First-principles data

At the PBEsol level, ordered Cd0.4Zn0.6S0.2Te0.8 (R3m) shows a lowest q = 0 optical phonon frequency ν_opt (minus sign if imaginary) of 23.53 1/cm.

At the SCAN+rVV10 level, pentacene (C22H14) (P-1) shows a cell volume per atom of 8.9 Å3/atom. In the lab, it shows a volume of 9.68 Å³/atom (293 K, diffraction).

At the PBEsol level, ordered In0.2Ga0.8P0.8Sb0.2 (Imm2) shows an E_f of -0.26 eV per atom.

At the PBEsol level, Y5CoHg4 (P4/mmm) shows a cell volume per atom of 23.3 Å3/atom.